Simulation summary

Compound; Space group; Functional; Volume per atom [A^3/atom]; experiment
wurtzstannite copper cadmium germanium sulfide; -; r2SCAN meta-GGA; 20; volume 19.85 Å³/atom (diffraction)
AlC3Ta4 MAX phase; -; revTPSS; 13; volume 12.64 Å³/atom (293 K, diffraction)
LiCrGe2O6; P21/c; r²SCAN+U, at 300 K with vibrations; 11; volume 10.79 Å³/atom (295 K, diffraction)
monazite-type strontium chromate(VI); -; DFT (PBEsol); 14; volume 14.26 Å³/atom (diffraction)